First-principles data

monoclinic Au2 Cu3 Pd1 Sn2 (Pm) | PET-OMat-S (machine-learned potential) | mean atomic volume: 16.6 Å³ per atom
tetragonal As1 In2 P1 (I-42d), +1.5% [001] uniaxial strain | GFN1-xTB (tight binding) | mean atomic volume: 27.3 Å³ per atom
hexagonal C1 Ge1 (P6<sub>3</sub>/mmc) | GFN1-xTB (tight binding) (remark: doubtful: it relaxed to a cell whose proportions differ from the given one's by over 8%) | mean atomic volume: 20.7 Å³ per atom
tetragonal Al1 Fe1 La2 O6 (P4/mmm) | PBEsol (remark: doubtful) | mean atomic volume: 10.7 Å³ per atom
cubic Ag1 Au1 Zn2 (Fm-3m), biaxial ε<sub>∥</sub> = +0.8%, (001) plane | PBEsol | mean atomic volume: 15.1 Å³ per atom; vs lab value: unstrained Ag1 Au1 Zn2 (Fm-3m): volume = 15.60 Å³/atom (diffraction)
monoclinic Ge2 Si2 Ta1 Ti1 (C2) | PBE | mean atomic volume: 15.4 Å³ per atom
La2WSe6 (R-3), at 1.5 GPa | PET-OMat-S (machine-learned potential) | mean atomic volume: 24.9 Å³ per atom
B2 NiTi (Pm-3m) | r2SCAN | mean atomic volume: 13.4 Å³ per atom; vs lab value: NiTi (P21/m): volume = 13.69 Å³/atom (diffraction)